Simulation summary

Formula & Space group & Case & experiment & Method & Remark & Result \\
\hline
intermetallic Rb$_4$CdZnSn$_2$ & C2/m & Cu$_{\mathrm{Zn}}$ center, site fraction 1/4 & - & HSE06 & doubtful: the run may have ended in a false, metastable or unconverged electronic or spin state & computed largest E$_g$ near the Fermi energy 0.467 eV; computed energy gap between occupied and unoccupied states 0.000 eV; total spin magnetic moment of the cell 1 μ_B; maximum atom-resolved spin moment 0.121 μ_B \\
Mg2Pb2SnS5 & C2/m & - & - & TASK & - & computed largest E$_g$ near the Fermi energy 0.704 eV; computed energy gap between occupied and unoccupied states 0.704 eV \\
ZrGeO$_4$ (zirconium germanate) & C2/c & Ru$_{\mathrm{Zr}}$ center, site fraction 1/4 & - & WC & - & computed largest E$_g$ near the Fermi energy 0.835 eV; computed energy gap between occupied and unoccupied states 0.000 eV \\
chalcopyrite MgSiP2 & I-42d & Sb substituting for Si, 1 in 16 & undoped MgSiP2 (I-42d): band gap = 2.2 eV & r2SCAN & - & computed largest E$_g$ near the Fermi energy 1.604 eV; computed energy gap between occupied and unoccupied states 0.000 eV \\